First-principles data

Compound	Symmetry	Case	Method	Remark	Calculated energy band gap [eV]	experimental value
Tm₂BaS₄	Pnma, #62	-	DFT (r2SCAN)	4f levels left out	2.11	-
ScLa₃O₆	R-3, #148	-	DD-r2SCANH with spin-orbit coupling	-	6.59	-
ZrGeTe4	Cmc21	-	hybrid DFT (HSE06)	-	0.65	optical gap 0.5 eV (roughly, an indirect gap, at room temperature, from a Tauc plot, on bulk flakes)
In2Si2O7	C2/m	-	DD-r2SCANH with spin-orbit coupling	-	6.44	-
RhTiGe	Ima2, #46	-	DFT (r2SCAN)	-	0.00	-
CaCl₂	Pbca, #61	-	DD-RSH-CAM	-	8.89	CaCl2 (Pnnm): band gap 10.5 eV (single crystal, XPS and quantum yield)
Ca3GeN3	R-3	-	hybrid DFT (HSE06)	-	1.27	-
InAsO₃	Pnma, #62	-	HSE06 with spin-orbit coupling	-	3.33	-
Sn₃Zr₅P	P6₃/mcm, #193	-	DFT (r2SCAN)	-	0.00	-
ZnWO4	P2/c	-	hybrid DFT (HSE06)	-	4.52	-
Bi₂PtZr₆	P-62m, #189	-	DFT (r2SCAN)	-	0.00	-
SnAu₂BaS₄	C222₁, #20	-	hybrid DFT (HSE06)	-	1.66	-
Mg₂AsN₃	Cmc2₁, #36	-	hybrid DFT (HSE06)	-	4.16	-
In2AlSb3	I-4m2	-	DFT (r2SCAN)	-	0.62	-
FeZn₃Hg₈Se₁₂	P1, #1	-	hybrid DFT (HSE06)	-	0.72	-
TiGa₂₄Si₅O₄₈	P2/m, #10	-	r2SCANh	-	3.91	-
NbGdCaBaO₆	P222, #16	-	hybrid DFT (HSE06)	-	4.58	-
CdI2-type SiS₂	-	-	HSE06+D3	-	2.23	-
Al₂Mg₂Te₂S₃	P-3m1, #164	-	hybrid DFT (HSE06)	-	2.97	-
MoN₂	P-6m2, #187	-	hybrid DFT (HSE06)	-	1.25	-
Ga₂BaAs₂	P2/m, #10	-	hybrid DFT (HSE06)	-	0.53	-
NaRh2Sn	P63/mmc	no spin	DFT (r2SCAN)	-	0.00	-
Cd2ZnTe2Se	Cmc21	-	HSE06+D3	-	1.85	-
ZrSe₂S	P2₁/m, #11	start: HSE06	GW (G0W0 from HSE06)	-	1.44	-